DFT results

formula & symmetry & case & theory & result & experiment \\
\hline
Mg$_3$ZnO$_4$ & Cmmm, orthorhombic & - & SevenNet-l3i5 (machine-learned potential) & bulk modulus 152 GPa & - \\
hexagonal GaP & - & biaxially strained by +1.5% in the (0001) plane & DFT-PBE & calculated smallest direct gap 1.041 eV & GaP (wurtzite, P63mc): band gap = 2.13 eV (nanostructure, 4 K) \\
2H delafossite CuInO$_2$ & - & - & HSE03 & calculated band gap 1.23 eV & - \\
NaNbOH$_3$ & P$\bar{1}$, triclinic & - & WC & formation energy -0.71 eV/atom & - \\
W$_2$CoB$_2$ & Immm, orthorhombic & -0.5% uniaxial strain parallel to [100] & DFT-PBEsol & density of states within about 0.2 eV of the Fermi level 0.476 states/eV per atom; energy relative to the unstrained cell 0.379 meV/atom; uniaxial stress, positive in tension -2.192 GPa & - \\
Ce$_2$SnSiO$_8$ & I$\bar{4}$m2, tetragonal & biaxially strained by +2% in the (110) plane & SevenNet-0 (machine-learned potential) & energy relative to the unstrained cell 6.013 meV/atom; mean in-plane stress, positive in tension 3.408 GPa & - \\
CdHg$_4$Te$_5$ & I$\bar{4}$m2, tetragonal & - & SevenNet-0+D3(BJ) (machine-learned potential) & elastic constant C44 10.79 GPa; Poisson's ratio (Hill average) 0.415; longitudinal speed of sound in a polycrystal 2.594 km/s; transverse speed of sound in a polycrystal 0.988 km/s; elastic Debye temperature 101.8 K & - \\
antifluorite Na$_2$Se & - & - & DFT (LDA) & calculated smallest direct gap 2.033 eV & - \\
CuInTe2 & I-42d & - & DFT-PBE & volume 31.3 Å³/atom & volume = 29.33 Å³/atom (diffraction) \\
WO3 & Pm-3m & -1% biaxial strain in the (001) plane & DFT-PBEsol & volume 13.5 Å³/atom & unstrained WO3 (P21/c): volume = 13.24 Å³/atom (diffraction) \\
Li$_4$Ga$_4$SSe$_7$ & P3m1, trigonal & - & PBE+D3(BJ) & volume 22.8 Å³/atom & - \\
Ti$_2$Nb$_3$N$_5$ & C2/m, monoclinic & +1% uniaxial strain parallel to [100] & PET-MAD-S 1.6 (machine-learned potential) & volume 10.3 Å³/atom & - \\